Simulation summary

Compound; Symmetry; System; Method; Remark; Result; measured
In3PtMn2; P4/mmm, #123; -; DFT (r2SCAN); -; volume 18 A^3/atom; -
Ti4PbZnN2; P-6m2, #187; +1.6% biaxial strain in the (0001) plane; hybrid DFT (HSE06); -; calculated band-gap energy 0.0 eV; -
CuMn4Nb5; P4/mmm, #123; -; SOGGA; doubtful: it includes the strain energy of another functional's geometry; formation energy per atom -0.1 eV/atom; -
Al2In2NAs3; P3m1, #156; -; MACE-MPA-0 (machine-learned potential); -; formation energy per atom -0.2 eV/atom; -
Zr4C3P; R-3m, #166; -; DFT (LDA); -; electronic DOS in a window of about ±0.2 eV centered on the Fermi energy 0.173 states/eV per atom; -
Cu5Ni; P-3m1, #164; -; PBEsol+DMFT; -; "largest long-lived d-shell local moment in the paramagnetic state 0.198 Bohr magnetons; largest equal-time local magnetic moment of any d shell 0.996 Bohr magnetons; quasiparticle mass enhancement 1.481"; -
Pt4Ti2HfSb4; Aem2, #39; -; DFT (r2SCAN); -; me* 0.98 m0; -
MoZnO3; R3c, #161; -; DFT (r2SCAN); -; electronic DOS in a window of about ±0.2 eV centered on the Fermi energy 0.553 states/eV per atom; -
BaAg2IrF8; P2/m; -; DFT (r2SCAN); -; formation energy per atom -2.1 eV/atom; -
InSb; Pmna, #53; +3% uniaxial strain along [001]; hybrid DFT (HSE06); -; calculated band-gap energy 0.0 eV; unstrained InSb (F-43m): band gap 0.16 eV
C18H16Cl2N4O2Se2; P-1, #2; -; MGGAC; -; calculated band-gap energy 2.6 eV; -
Al2InP2Sb; Imm2, #44; -; PET-OMAD-S (machine-learned potential); -; volume 25 A^3/atom; -
AlBr2I; C2/m; -; MACE-MPA-0+D3(BJ) (machine-learned potential); -; volume 30 A^3/atom; -
Pd2ZrMg; P4/mmm, #123; -; DFT (r2SCAN); -; "a 3.238 Å; c 6.640 Å; mass density 7.832 g/cc; mean nearest-neighbour distance 2.818 Å"; -
BiInNa2Cl6; R3, #146; on the lattice of Na2InBiBr6; optB86b-vdW; -; calculated band-gap energy 3.0 eV; -
C20H8S2; P21/c, #14; at 4.5 GPa; r2SCAN+D3(BJ); -; "lattice parameter b 3.579 Å; c 17.53 Å; mass density 1.961 g/cc; mean nearest-neighbour distance 1.246 Å; smallest first-neighbour distance of hydrogen 1.075 Å; first-shell H bond distance (max.) 1.081 Å"; C20H8S2 (P21/c): a = 9.659, b = 4.373 Å (single crystal, 173 K, single-crystal X-ray diffraction, on the paper's own axes)
Bi2Ba; C2/m, #12; -; BLYP; -; relative energy E_rel (reference: P21/m structure) 49.18 meV per atom; -
V2Ta2Si4As3P; I4mm, #107; -; r2SCAN+SOC; -; volume 15 A^3/atom; -
Nb2WS2Te4; P3m1, #156; -; r2SCAN+D3(BJ); -; calculated band-gap energy 0.0 eV; -
Pd7Ge; Fm-3m; -; OFR2; -; electronic DOS in a window of about ±0.2 eV centered on the Fermi energy 1.268 states/eV per atom; -
Co3Mn; P63/mmc, #194; -; HISS; -; volume 13 A^3/atom; -
CuRbGeF6; P312, #149; -; DFT (LDA); -; volume 15 A^3/atom; -
IrGe; Pnma, #62; -; r2SCAN+SOC; -; volume 16 A^3/atom; volume 15.37 Å³/atom (diffraction)
C10H10F6BrN2P; C2/m, #12; -; DSH+SOC; -; calculated band-gap energy 7.6 eV; -